HSE06 hybrid DFT gives tetragonal AgEr2Pd in P4/mmm, tetragonal a magnetic moment of 1.6 μB per atom. DFT-LDA predicts that delafossite PdCoO2 in R-3m has a volume of 10 Å³ per atom. r2SCAN meta-GGA predicts that tetragonal Hg4Se4SnTe in I-4m2, tetragonal has a density of 7.004 g/cm³, a mean distance to the nearest neighbour of 2.728 Å, a lattice constant a of 4.491 Å, a lattice constant c of 32.08 Å and a mean distance from the Sn site to its 4 nearest neighbours of 2.902 Å. r2SCAN meta-GGA gives BaLaZn2Si2 in P-3m1 a lattice constant a of 4.271 Å, a lattice constant c of 9.352 Å, a density of 5.207 g/cm³ and a mean distance to the nearest neighbour of 2.775 Å. HSE06 hybrid DFT predicts that cubic AlInLaY in F-43m, cubic has a volume of 27 Å³ per atom. r2SCAN meta-GGA predicts that tetragonal Mg2Pt3Sc in P4/mmm, tetragonal has a density of states within about 0.2 eV of the Fermi level of 0.284 states/eV per atom. LDA (VWN) predicts that PtAg in R-3m (on the lattice of PtPd) has a computed band gap of 0.0 eV. r²SCAN+SOC gives rhombohedral Al4CoPtRh2 in R-3m, rhombohedral a density of states within about 0.2 eV of the Fermi level of 0.213 states/eV per atom, a largest spin moment on one atom of 1.323 μB and a largest orbital moment on one atom, in size of 0.044 μB. MACE-MPA-0 (machine-learned potential) predicts that rhombohedral BaI6K2Sn in R3, rhombohedral (+1.6% uniaxial strain parallel to [11-20]) (remark: without LO-TO splitting) has a highest zone-center phonon of 99 cm⁻¹. DFT (PBEsol) predicts that cubic GeMn3 in Fm-3m, cubic (remark: doubtful; without LO-TO splitting) has a highest zone-center phonon of 284 cm⁻¹. PET-OMAD-S+D3(BJ) (machine-learned potential) predicts that B1 aluminum nitride (-3% biaxial strain parallel to (110)) has an energy relative to the unstrained cell of 33.42 meV/atom and a mean in-plane stress, positive in tension of -23.04 GPa. DFT (PBEsol) gives rhombohedral AsGa5N2Sb2 in R3m, rhombohedral a density of states within about 0.2 eV of the Fermi level of 0.169 states/eV per atom, a shear modulus (Hill average) of 19.80 GPa, a Young's modulus (Hill average) of 54.24 GPa, an elastic constant C11 of 82.76 GPa, an elastic constant C12 of 61.20 GPa and an elastic constant C13 of 50.45 GPa. LDA+SOC predicts that Fr2SeS2 in Cmc21 (remark: doubtful: it includes the strain energy of another functional's geometry) has an energy of mixing from Fr2Se3 and Fr2S3 in the Cmc21 structure of -0.611 meV/atom. r2SCAN meta-GGA predicts that orthorhombic Cu3Mo4Pt in Fmm2, orthorhombic (lattice parameters set to Mo4Ir3Pt values) has a computed band gap of 0.0 eV. r²SCAN+SOC gives rhombohedral AsBr6KLi2 in R-3, rhombohedral a formation energy of -1.4 eV per atom. r2SCAN meta-GGA predicts that tetragonal BLiS4Si in I-4, tetragonal has a mean lattice thermal conductivity at 300 K of 11.68 W/(m K), a lattice thermal conductivity across the c axis at 300 K of 10.78 W/(m K), a lattice thermal conductivity along the c axis at 300 K of 13.46 W/(m K) and a mean lattice thermal conductivity at 300 K with a single isotope of each element of 11.82 W/(m K). HSE06@PBE predicts that K2S in Fm-3m (+3% uniaxial strain along [111], other dimensions held) has a computed smallest direct gap of 3.434 eV. optB88-vdW predicts that monoclinic Ag2Ga2Se3Te in C2, monoclinic has a computed smallest direct gap of 0.248 eV. HSE06 hybrid DFT gives CsTaN2 in I-42d a computed band gap of 3.2 eV. Experiment gives CsTaN2 (Fd-3m) a band gap of 2.2 eV (powder, diffuse reflectance). r2SCAN meta-GGA gives orthorhombic Fe2Ga3InMn2 in Fmmm, orthorhombic (remark: not the ground state; doubtful) a volume of 15 Å³ per atom. r2SCAN meta-GGA predicts that tetragonal KLi2RbSe2 in P4mm, tetragonal (under biaxial strain of +3% in the (110) plane, other dimensions fixed) has a computed smallest direct gap of 2.788 eV. r2SCAN meta-GGA predicts that hexagonal BeCsP in P-6m2, hexagonal (remark: doubtful) has a hole mass (harmonic mean over directions) of 0.449 m_e. HSE06 hybrid DFT gives monoclinic BiLaNa2S2Te2 in P2/m, monoclinic a computed band gap of 2.2 eV. r2SCAN meta-GGA gives orthorhombic AlInNSb in P222_1, orthorhombic (remark: doubtful: it relaxed to a cell whose proportions differ from the given one's by over 8%) a formation energy of -0.1 eV per atom.